Formation energy: theory against experiment

cubic TiO: calculated: r2SCAN meta-GGA -2.512 eV/atom; MACE-MPA-0 (machine-learned potential) -2.508 eV/atom; mBEEF -2.377 eV/atom; LAK -2.417 eV/atom; GGA-PBE -2.355 eV/atom; RPA@r2SCAN -2.485 eV/atom; GGA-PBEsol -2.442 eV/atom; r2SCAN+rVV10 -2.579 eV/atom | measured: -519 kJ/mol, or -2.69 eV/atom (formation enthalpy, cubic, 298 K); -519.7 kJ/mol, or -2.693 eV/atom (formation enthalpy, cubic, 298 K); -542 kJ/mol, or -2.809 eV/atom (formation enthalpy, honquiite, 298.15 K)
NH3SO3 (Pbca): calculated: r2SCAN+rVV10 -0.966 eV/atom | measured: -161.3 kcal/mol, or -0.8743 eV/atom (formation enthalpy, 298 K); -674.9 kJ/mol, or -0.8744 eV/atom (formation enthalpy, single crystal, 298.15 K)
α-SnO: calculated: PBE0 -1.224 eV/atom; revPBE -1.142 eV/atom; PBE+D3(BJ) -1.348 eV/atom; HSE06 hybrid DFT -1.211 eV/atom; GGA-PBEsol -1.324 eV/atom; DFT-LDA -1.507 eV/atom; SCAN -1.338 eV/atom; GGA-PBE -1.261 eV/atom | measured: -285.8 kJ/mol, or -1.481 eV/atom (formation enthalpy, 298 K, Barin thermochemical tables); -68.4 kcal/mol, or -1.48 eV/atom (formation enthalpy, single crystal, 298 K)
Rb2PbCl6 (Fm-3m): calculated: PBEsol+D3(BJ) -1.497 eV/atom; DFT-LDA -1.644 eV/atom; BLYP -1.479 eV/atom; r2SCAN meta-GGA -1.565 eV/atom; GGA-PBEsol -1.355 eV/atom; MS-B86bl -1.273 eV/atom; HSEsol -1.421 eV/atom; r2SCAN+rVV10 -1.634 eV/atom | measured: -1293 kJ/mol, or -1.489 eV/atom (formation enthalpy, single crystal, 298 K)
EuSn3 (Pm-3m): calculated: GGA-PBE -0.509 eV/atom; r2SCAN meta-GGA -0.474 eV/atom | measured: -50.48 kcal/mol, or -0.5473 eV/atom (formation enthalpy, AuCu3 type)
rock-salt LaN: calculated: r2SCANh -1.54 eV/atom; DFT-LDA -1.569 eV/atom; GGA-PBEsol -1.401 eV/atom; GGA-PBE -1.281 eV/atom; r2SCAN meta-GGA -1.519 eV/atom; HSE06+D3 -1.505 eV/atom; HSE06 hybrid DFT -1.379 eV/atom; optB88-vdW -1.568 eV/atom | measured: -303.34 kJ/mol, or -1.572 eV/atom (formation enthalpy, rock-salt, 298 K); -301.5 kJ/mol, or -1.562 eV/atom (formation enthalpy, 298 K)
GdSn3 (Pm-3m): calculated: r2SCAN meta-GGA -0.42 eV/atom; GGA-PBE -0.48 eV/atom | measured: -49.65 kcal/mol, or -0.5383 eV/atom (formation enthalpy, AuCu3 type); -48.78 kcal/mol, or -0.5288 eV/atom (formation enthalpy, AuCu3 type, 298 K, DTA)
MnP (Pnma): calculated: SevenNet-l3i5 (machine-learned potential) -0.655 eV/atom; PET-OMat-S (machine-learned potential) -0.663 eV/atom; SevenNet-0 (machine-learned potential) -0.632 eV/atom; DFT-LDA -0.757 eV/atom; r2SCAN meta-GGA -0.55 eV/atom; GGA-PBEsol -0.741 eV/atom | measured: -23 kcal/mol, or -0.499 eV/atom (formation enthalpy, 298 K); -113 kJ/mol, or -0.5856 eV/atom (formation enthalpy, B31, 298 K); -113 kJ/mol, or -0.586 eV/atom (formation enthalpy); -27 kcal/mol, or -0.585 eV/atom (formation enthalpy, 298 K)